Computed values

Compound  Symmetry  Method  Volume per atom [Å3/atom]  experiment
MoGeSi  P3212  DFT (r2SCAN)  14.2  -
RbCrUO6  P21/c  r2SCAN+U  16.3  volume = 16.04 Å³/atom (293 K, diffraction)
HfZr9In2  P4/mmm  DFT (r2SCAN)  22.7  -
ZnSn(BO3)2  R-3  hybrid DFT (HSE06)  9.7  -